Computed values

Task: estimate the PBEsol result for a selenium atom occupying a chlorine lattice site in rhombohedral KZn2BO3Cl2 (#155) (1 in 8).
Answer: a 4.962 Å, unit-cell edge length c 26.24 Å, mean separation between the doped site and its nearest neighbour (NN) 2.332 Å and change in cell volume per atom 1.139 %

Task: estimate the PBEsol result for trigonal GaAl2N3 (#156).
Answer: a 3.124 Å and unit-cell edge length c 7.652 Å

Experiment gives NbS2 (P63/mmc) a = 3.31, c = 11.89 Å (2H, diffraction).
Task: estimate the PBE+D3(BJ) result for hexagonal niobium(IV) sulfide (#194).
Answer: a 3.297 Å and unit-cell edge length c 11.50 Å

Task: estimate the r2SCAN result for a potassium atom occupying a barium lattice site in tetragonal BaPd2As2 (#123) (25% K).
Answer: a 4.369 Å, unit-cell edge length c 5.764 Å, average bond length at the dopant site (16 nearest neighbors) 3.538 Å and change in cell volume per atom -1.109 %

Q: What does PBEsol give for Zn substituting for Ga in In2GaAlN4 (P21) (1 in 4)?
A: The a is 6.634 Å, the lattice parameter b is 5.380 Å, the unit-cell edge length c is 6.727 Å, the average bond length at the dopant site (4 nearest neighbors) is 2.044 Å and the change in cell volume per atom is 0.277 %.

Q: What does PBE+D3(BJ) give for a hafnium atom occupying a vanadium lattice site in hexagonal SbVS4 (#187) (1 in 4)?
A: The a is 3.402 Å, the unit-cell edge length c is 11.86 Å, the average bond length at the dopant site (6 nearest neighbors) is 2.538 Å and the change in cell volume per atom is 2.953 %.

Task: estimate the PBE result for C substituting for N (3-fold site) in MgSiN2 (R3m) (1 in 14).
Answer: a 3.093 Å, unit-cell edge length c 16.11 Å, average bond length at the dopant site (3 nearest neighbors) 1.896 Å and change in cell volume per atom 0.451 %

Q: What does PBE give for cubic HfSn3C4 (#215)?
A: The a is 5.081 Å.

Task: estimate the PBE result for tetragonal ordered AlP0.5As0.5 (#115).
Answer: a 3.971 Å and unit-cell edge length c 5.619 Å

Q: What does PBEsol give for a sheet of ordered GeS0.5Se0.5?
A: The a is 3.844 Å, the lattice parameter b is 4.060 Å and the thickness between the outermost atoms is 2.477 Å.

Q: What does r2SCAN give for orthorhombic Cd3SSe2 (#44)?
A: The a is 4.280 Å, the lattice parameter b is 12.85 Å, the unit-cell edge length c is 6.047 Å, the mass per unit volume is 5.267 g/cc, the mean nearest-neighbour (NN) spacing is 2.586 Å and the closest atom–atom distance is 2.550 Å.

Task: estimate the PBE result for an arsenic atom occupying a germanium lattice site (next to 6 Li) in hexagonal Li2SrHfGe2 (#189) (1 in 12).
Answer: a 6.932 Å, unit-cell edge length c 8.855 Å, average bond length at the dopant site (6 nearest neighbors) 2.641 Å and change in cell volume per atom 0.062 %

Q: What does r2SCAN give for Sn substituting for Mo in TiMoN2 (P-6m2) (25% Sn)?
A: The a is 3.658 Å, the unit-cell edge length c is 4.286 Å, the average bond length at the dopant site (5 nearest neighbors) is 2.080 Å and the change in cell volume per atom is 3.603 %.

Task: estimate the r²SCAN+D3(BJ) result for a hafnium atom occupying a bismuth lattice site in demicheleite-(I) (bismuth thioiodide) (1 in 8).
Answer: a 8.579 Å, lattice parameter b 4.167 Å, unit-cell edge length c 10.59 Å, average bond length at the dopant site (3 nearest neighbors) 2.428 Å and change in cell volume per atom 1.475 %

Task: estimate the PBEsol result for Cl substituting for N (next to 4 Hf and 2 Ti) in Hf2ZrTiN4 (Pmmm) (1 in 16).
Answer: a 3.189 Å, lattice parameter b 4.484 Å, unit-cell edge length c 6.352 Å, average bond length at the dopant site (6 nearest neighbors) 2.467 Å and change in cell volume per atom 3.261 %

Task: estimate the PBEsol result for Zn substituting for Al (site 1 of 2) in D022 TaAl3 (I4/mmm) (2.08% Zn).
Answer: a 3.829 Å, unit-cell edge length c 8.506 Å, average bond length at the dopant site (12 nearest neighbors) 2.802 Å and change in cell volume per atom -0.042 %

Q: What does PBE give for a gallium atom occupying a germanium lattice site in tetragonal CaPd2Ge2 (#139) (25% Ga)?
A: The a is 4.346 Å, the unit-cell edge length c is 10.23 Å, the average bond length at the dopant site (5 nearest neighbors) is 2.541 Å and the change in cell volume per atom is 0.133 %.

Task: estimate the r²SCAN+D3(BJ) result for As substituting for Se in beta-InSe (P63/mmc) (1 in 16).
Answer: a 4.050 Å, unit-cell edge length c 16.66 Å, average bond length at the dopant site (3 nearest neighbors) 2.582 Å and change in cell volume per atom -0.352 %

Q: What does PBEsol give for tetragonal VCo3 (#139)?
A: The a is 3.485 Å, the unit-cell edge length c is 7.043 Å, the mass per unit volume is 8.842 g/cc, the mean nearest-neighbour (NN) spacing is 2.464 Å and the closest atom–atom distance is 2.464 Å.

Q: What does PBEsol give for monoclinic HfGeZrTiO8 (#6)?
A: The a is 4.667 Å, the lattice parameter b is 3.090 Å, the unit-cell edge length c is 9.378 Å and the β angle of the conventional unit cell is 90.56 degrees.

Q: What does r2SCAN give for Al substituting for Si in Si2N2O (Cmc21) (1 in 12)?
A: The a is 8.960 Å, the lattice parameter b is 5.529 Å, the unit-cell edge length c is 4.896 Å, the average bond length at the dopant site (4 nearest neighbors) is 1.807 Å and the change in cell volume per atom is 2.141 %.

Q: What does PBEsol give for monoclinic Ge3Si3C (#8)?
A: The a is 12.33 Å, the lattice parameter b is 3.681 Å and the unit-cell edge length c is 11.17 Å.

Q: What does PBE give for a sheet of Zn2PI?
A: The a is 4.089 Å and the thickness between the outermost atoms is 3.854 Å.

Task: estimate the PBE result for B substituting for C in Nb2W3C2N3 (P-6m2) (1 in 8).
Answer: a 2.943 Å, unit-cell edge length c 14.36 Å, average bond length at the dopant site (6 nearest neighbors) 2.241 Å and change in cell volume per atom 0.381 %

Task: estimate the PBE result for Cd substituting for Ga in GaBP2 (P-4m2) (1 in 8).
Answer: a 3.493 Å, unit-cell edge length c 5.267 Å, average bond length at the dopant site (4 nearest neighbors) 2.442 Å and change in cell volume per atom 1.034 %

Q: What does PBE give for a tantalum atom occupying a hafnium lattice site (site 2 of 2) in rhombohedral ordered Hf0.75Zr0.25C (#166) (1 in 12)?
A: The a is 3.288 Å, the unit-cell edge length c is 32.23 Å, the average bond length at the dopant site (6 nearest neighbors) is 2.279 Å and the change in cell volume per atom is -0.815 %.

Experiment gives Zr3Ga2 (P4/mbm) a = 7.349, c = 3.692 Å (diffraction).
Q: What does PBE give for tetragonal Zr3Ga2 (#127)?
A: The a is 7.365 Å, the unit-cell edge length c is 3.697 Å, the mass per unit volume is 6.841 g/cc, the mean nearest-neighbour (NN) spacing is 2.729 Å and the closest atom–atom distance is 2.581 Å.

Task: estimate the PBEsol result for Sn5GeSi4 (Cm).
Answer: a 7.302 Å, lattice parameter b 4.216 Å and unit-cell edge length c 17.76 Å

Q: What does r2SCAN give for Ga substituting for Cd in CdHg3Te4 (P-43m) (1 in 4)?
A: The a is 6.567 Å, the average bond length at the dopant site (4 nearest neighbors) is 2.674 Å and the change in cell volume per atom is -0.397 %.

Q: What does PBE give for Ni substituting for Co in B20 CoSi (P213) (1 in 16)?
A: The a is 4.433 Å, the average bond length at the dopant site (13 nearest neighbors) is 2.545 Å and the change in cell volume per atom is 0.221 %.

Q: What does PBEsol give for a cobalt atom occupying an iron lattice site in rhombohedral iron palladium (#166) (1 in 16)?
A: The a is 2.668 Å, the unit-cell edge length c is 12.85 Å, the average bond length at the dopant site (12 nearest neighbors) is 2.643 Å and the change in cell volume per atom is -0.220 %.

In the lab, Ba2Mn2OSe2F2 (I4/mmm) shows a = 4.276, c = 19.592 Å (powder, 295 K, X-ray Rietveld refinement).
Task: estimate the PBEsol result for tetragonal Ba2Mn2OSe2F2 (#139).
Answer: a 4.225 Å, unit-cell edge length c 19.41 Å, mass per unit volume 5.719 g/cc, mean nearest-neighbour (NN) spacing 2.482 Å and closest atom–atom distance 2.112 Å